Simulation summary

β-silicon nitride, C incorporated on the N sublattice (site 1 of 2), 1 out of 24
functional: DFT-PBE
net magnetic moment of the simulation cell (spin only): 1 μ_B
highest spin moment of any atom: 0.672 μ_B

indium(III) bromide in C2/m
functional: PET-OMat-S+D3(BJ) (machine-learned potential)
average volume per atom: 31.5 Å³ per atom
experimental value: volume 30.33 Å³/atom (diffraction)

boron nitride in P-6m2, two-dimensional crystal, 1 ML
functional: rVV10
CBM depth below vacuum: 1.33 eV
experimental value: BN (cubic, F-43m): electron affinity -0.3 eV

BiSbTe3 in R3m
functional: PBE+D3(BJ)
remark: doubtful: the gap is so narrow that the bands may be crossed or inverted
calculated energy band gap: 0.09 eV